Calculated properties

According to PBEsol+D3(BJ), CsKS (P42/mmc) has a lowest Γ-point phonon frequency excluding acoustic modes (imaginary reported as negative) of 56.74 cm-1.
At the HSE06+D3 level, AuCN (R3m, #160) shows a lowest Γ-point phonon frequency excluding acoustic modes (imaginary reported as negative) of 238.9 cm-1.
According to HSE06, Ni$_2$V$_3$Nb (Fmm2, #42) (at the lattice parameters of Ta$_3$NbNi$_2$) has a lowest Γ-point phonon frequency excluding acoustic modes (imaginary reported as negative) of 74.65 cm-1.
According to PBEsol, NaMgAuF6 (P312) (remark: doubtful: two programs disagree under PBEsol) has a lowest Γ-point phonon frequency excluding acoustic modes (imaginary reported as negative) of -209.1 cm-1.
At the HSE06 level, Co$_2$RhNb (P4/mmm, #123) shows a lowest Γ-point phonon frequency excluding acoustic modes (imaginary reported as negative) of 160.6 cm-1.
At the HISS level, BaSe$_2$S (P$\bar{4}$2$_1$m, #113) shows a lowest Γ-point phonon frequency excluding acoustic modes (imaginary reported as negative) of 63.99 cm-1.
At the PBEsol level, wurtzite BAs (P63mc) (-0.5% biaxial strain in the (10-10) plane) shows a lowest Γ-point phonon frequency excluding acoustic modes (imaginary reported as negative) of 129.2 cm-1, a κ$_l$,avg (300 K) of 928.3 W/(m·K), a κ$_{ph}$(300 K) perpendicular to the c axis of 990.9 W/(m·K), a c-axis phonon thermal conductivity κ$_{ph}$ at T = 300 K of 803.0 W/(m·K) and an average κ$_L$ at 300 K (isotopically pure) of 1052 W/(m·K). In the lab, unstrained BAs (F-43m) shows a thermal conductivity of 1500 W/(m K) (295 K, nanosecond TDTR) and a thermal conductivity of 1000 W/(m K).
At the r2SCAN level, Rb3YCl6 (R-3) (on the lattice of Rb3YBr6) shows a lowest Γ-point phonon frequency excluding acoustic modes (imaginary reported as negative) of 44.06 cm-1, a one-third of the trace of the high-frequency dielectric tensor of 2.160, an isotropically averaged refractive index n(λ → ∞) of 1.470 and a birefringence n$_∥$ − n$_⊥$ relative to the optic axis of 0.017.
According to PBEsol, Pd$_3$NiNb$_4$Ta$_4$ (I4mm, #107) (under 1.5 GPa pressure) has a lowest Γ-point phonon frequency excluding acoustic modes (imaginary reported as negative) of 56.84 cm-1.
At the PET-OMat-S (machine-learned potential) level, Ba2InTaO6 (Fm-3m) shows a lowest Γ-point phonon frequency excluding acoustic modes (imaginary reported as negative) of 60.38 cm-1.
At the HSE06 level, ordered Ba$_{0.5}$Sr$_{0.25}$Ca$_{0.25}$ (F$\bar{4}$3m, #216) shows a lowest Γ-point phonon frequency excluding acoustic modes (imaginary reported as negative) of 67.45 cm-1.
According to PET-MAD-S 1.6 (machine-learned potential), PtMoW$_2$ (P4/mmm, #123) has a lowest Γ-point phonon frequency excluding acoustic modes (imaginary reported as negative) of 93.07 cm-1.
According to PET-OMAD-S (machine-learned potential), In$_8$P$_3$As$_4$Sb (Pm, #6) has a lowest Γ-point phonon frequency excluding acoustic modes (imaginary reported as negative) of 31.13 cm-1.
According to PET-MAD-S 1.6 (machine-learned potential), NaGaAs (C2/m) (+2.25% shear strain between [001] and [010]) has a lowest Γ-point phonon frequency excluding acoustic modes (imaginary reported as negative) of 84.03 cm-1.
At the PBEsol level, Ga$_3$Sc$_2$La (P4/mmm, #123) (-1.6% (001) biaxial strain) shows a lowest Γ-point phonon frequency excluding acoustic modes (imaginary reported as negative) of 80.96 cm-1.
At the r2SCAN level, Cu$_3$Ag$_2$Ta (P4mm, #99) shows a lowest Γ-point phonon frequency excluding acoustic modes (imaginary reported as negative) of 72.00 cm-1.